DFT results

compound; space group; system; experiment; method; calculated band gap [eV]
Pt3S2Se2Te2; P3m1; -; -; HISS; 0.00
silicon carbide; Imm2; biaxially strained by +0.75% in the (010) plane; unstrained SiC (α (wurtzite), P63mc): band gap 3.3 eV (indirect); PBE0; 1.91
Ir3PtAl4; P4/mmm; -; -; PBEsol; 0.00
SrMg2In3Pd2; Cm; -; -; HSE06; 0.00
Zr2ZnIn; Cmmm; -; -; r2SCAN; 0.00
SrS2; I4/mcm; at 4.5 GPa; SrS2 (C2/c): band gap 2.47 eV (nanostructure, diffuse reflectance); HSE06; 2.34
ordered Ga0.5Al1.5NBi; Cmm2; -; -; HISS; 0.00
Rb2NaGaI4; P2/m; at p = 1 GPa; -; HSE06; 3.72